DFT results

Calculations on rhombohedral GeSb (germanium antimonide) (#160) with r²SCAN+rVV10 yield a bulk modulus of 30 GPa. With PET-OMat-S (machine-learned potential), we obtain for hexagonal Co1 Ge1 Re1 (#189) a bulk modulus of 230 GPa. Calculations on Hf2ZnAl (Pmmm) with r²SCAN yield a bulk modulus of 116 GPa. Calculations on BaPd3Ge (Imma) with PBEsol yield a bulk modulus of 88 GPa. With MACE-MPA-0+D3(BJ) (machine-learned potential), we obtain for rhombohedral La1 Li1 Te2 (#166) a bulk modulus of 36 GPa. With r²SCAN+D3(BJ), we obtain for 2H-niobium diselenide (remark: doubtful: a label or description may not fit the structure that was computed) a bulk modulus of 47 GPa. Experimentally, it has a bulk modulus of 41 GPa. Calculations on Ti2Cd (P63/mmc) with HSE03 yield a bulk modulus of 102 GPa. Calculations on trigonal Ag2 As4 Cd2 La1 Sc1 (#156) with PET-OMAD-S (machine-learned potential) yield a bulk modulus of 74 GPa. With PET-OMat-S (machine-learned potential), we obtain for ReFe2Si (Fm-3m) a bulk modulus of 262 GPa. Calculations on orthorhombic Se2 Sn1 Sr1 (#26) with r²SCAN yield a bulk modulus of 35 GPa. Calculations on tetragonal As1 Rh4 Zn3 (#139) with PET-MAD-S 1.6 (machine-learned potential) yield a bulk modulus of 172 GPa. Calculations on tetragonal Al1 Ga2 In1 P4 (#111) with SOGGA11 yield a bulk modulus of 80 GPa. With PBEsol, we obtain for monoclinic Na2 O3 Pd1 (#12) a bulk modulus of 102 GPa. Calculations on tetragonal Ag2 Al5 Ta1 (#139) with PET-OMat-S (machine-learned potential) yield a bulk modulus of 98 GPa. With PBEsol, we obtain for NiAs-type MgS (P63/mmc) a bulk modulus of 78 GPa. Measurements on MgS (Fm-3m) find a bulk modulus of 78.9 GPa (powder, high-pressure equation of state). With PBEsol, we obtain for HfNb2N (P4/nmm) a bulk modulus of 210 GPa.